First-principles data

r2SCAN meta-GGA predicts that wurtzite BP (-1% equibiaxial strain in (0001)) has a calculated energy gap of 1.06 eV. When unstrained BP (zincblende, F-43m) is measured, the band gap is 2.1 eV (300 K).
AM05 gives InN (indium nitride) (-2.4% axial strain in the [11$\bar{2}$0] direction) (remark: doubtful: the result may have an error that comes from the set-up or the analysis; without LO-TO splitting) a top zone-centre optical mode of 562 cm-1. Experimentally, InN (F-43m) has a highest zone-centre phonon of 457 cm⁻¹ (film, Raman scattering).
GGA-PBEsol predicts that PbAsO$_{2}$I [Cmcm] has a max. Γ phonon freq. (computed cell) of 564.3 cm-1.
GGA-PBEsol predicts that beta-LiAl [Fd-3m] (+1.5% biaxial strain in the (110) plane) has a V/N of 16.2 Å^3/atom.
r2SCAN meta-GGA gives WMo intermetallic [P2$_{1}$/m] a dimensionless electron–phonon coupling λ$_{el}$-ph of 0.327 and an electron mean free path at 300 K of 15.45 nm.
MS2 predicts that Al$_{2}$BAs$_{3}$ [P3m1] (-1% axial strain in the [0001] direction) has a V/N of 19.7 Å^3/atom.
HISS gives TaNi6Sn [P4/mmm] a density of states within about 0.2 eV of the Fermi energy of 0.387 states/eV per atom.
r2SCAN meta-GGA predicts that TiS (titanium sulfide) [P6$_{3}$/mmc] (-1.6% equibiaxial strain in (10$\bar{1}$0)) (remark: without LO-TO splitting) has a top zone-centre optical mode of 363 cm-1.
PET-OMat-S (machine-learned potential) gives HfTiZn$_{4}$Al$_{2}$ intermetallic [P$\bar{6}$m2] a C$_{44}$ of 37.39 GPa, a ν$_{H}$ of 0.406, a longitudinal acoustic velocity (polycrystalline average) of 4.166 km/s, a S-wave velocity of the polycrystalline material of 1.659 km/s and a Debye temperature from elastic constants of 220.0 K.
r2SCAN+rVV10 gives CuSnSeS$_{2}$ [C2/m] (at the lattice parameters of PdSnSeS$_{2}$) a density of states within about 0.2 eV of the Fermi energy of 0.442 states/eV per atom.
GGA-PBEsol predicts that Y$_{4}$Pb$_{7}$Ge (yttrium lead germanide) [Cm] (remark: doubtful) has a density of states within about 0.4 eV of the Fermi energy of 0.556 states/eV per atom.
EV93 gives InBN$_{2}$ [P$\bar{4}$m2] a calculated minimum vertical band gap of 0.956 eV.
GGA-PBEsol predicts that Ga5N2AsSb2 [Cm] has a Debye temperature from elastic constants of 327.8 K.
SevenNet-0 (machine-learned potential) predicts that Sc$_{6}$Pd$_{3}$LiAg$_{2}$ intermetallic [Immm] has a V/N of 19.1 Å^3/atom.
r2SCAN meta-GGA gives Al$_{4}$PAs$_{3}$ [P3m1] a density of 3.388 g cm⁻³, a nearest-neighbor distance averaged over all atoms of 2.424 Å, a unit-cell parameter a of 3.970 Å, a c-axis lattice parameter of 13.06 Å and a mean bond length between the Al site and its 4 nearest neighbours of 2.437 Å.
r2SCAN+D3(BJ) predicts that Bi$_{2}$OS$_{2}$ [Ibam] has a lowest q = 0 optical phonon frequency ν$_{opt}$ (minus sign if imaginary) of -69.15 cm-1, a mean electronic dielectric constant ε$_{∞}$ of 11.77 and a polarization-averaged long-wavelength refractive index of 3.430.